Simulation summary

With PBE, we obtain for Pb2Bi2O5 (P21/c) (remark: doubtful) a lattice constant b of 7.458 Å.
With LDA, we obtain for Pb₃SnTi₂O₉ (Cm) (+1% uniaxial strain along [010]) a lattice constant b of 5.610 Å.
As measured, Ga (Cmce) has a = 4.523, b = 7.661, c = 4.524 Å (diffraction, on the paper's own axes). With PBEsol, we obtain for Ga (Cmce) (remark: doubtful) a lattice constant b of 7.632 Å.
With PBEsol, we obtain for LiCuB2C2 (Imm2) (+1.6% uniaxial strain along [001]) (remark: doubtful) a lattice constant b of 14.71 Å.